LaLuCu₂O₂Se₂ in P4mm, no. 99 by PBEsol+U (remark: without LO-TO splitting) -> highest optical phonon frequency at Γ 489 cm^-1
Cs5AuO2Se in P4/mmm, on the lattice of Cs5AuO2Te by PBEsol (remark: without LO-TO splitting) -> highest optical phonon frequency at Γ 571 cm^-1
CaAg2SnTe4 in I-42m by SevenNet-l3i5 (machine-learned potential) (remark: without LO-TO splitting) -> highest optical phonon frequency at Γ 181 cm^-1
chalcopyrite CuGaSe₂ in I4̄2d, no. 122, (110)-plane biaxial strain: +1.5% by r2SCAN (remark: without LO-TO splitting) -> highest optical phonon frequency at Γ 239 cm^-1 [experiment: unstrained CuGaSe2 (I-42d): highest zone-centre phonon = 257 cm⁻¹ (polarised infrared reflectivity)]
MgSc2Ga in P4/mmm by PBEsol (remark: without LO-TO splitting) -> highest optical phonon frequency at Γ 305 cm^-1
MgCd₄O₅ in I4/m, no. 87, +2% biaxial strain parallel to (100), zero out-of-plane strain by PBEsol (remark: without LO-TO splitting) -> highest optical phonon frequency at Γ 405 cm^-1
WAl in P4/mmm, no. 123 by r2SCAN (remark: without LO-TO splitting) -> highest optical phonon frequency at Γ 341 cm^-1
Sr₂AlTaO₆ in I4/m, no. 87, at the lattice parameters of Sr₂AlBiO₆ by PBEsol (remark: without LO-TO splitting) -> highest optical phonon frequency at Γ 789 cm^-1
NbVW in I4mm, no. 107, at the lattice parameters of VCrW by HSE06 (remark: without LO-TO splitting) -> highest optical phonon frequency at Γ 335 cm^-1
In3Al2N2As3 in R3m by r2SCAN (remark: without LO-TO splitting) -> highest optical phonon frequency at Γ 695 cm^-1
Sn₃S₂Se₄ in P3m1, no. 156, +0.5% uniaxial deformation along [0001] by SevenNet-l3i5+D3(BJ) (machine-learned potential) (remark: without LO-TO splitting) -> highest optical phonon frequency at Γ 298 cm^-1
TiGe2O6 in P-31m by WC (remark: without LO-TO splitting) -> highest optical phonon frequency at Γ 737 cm^-1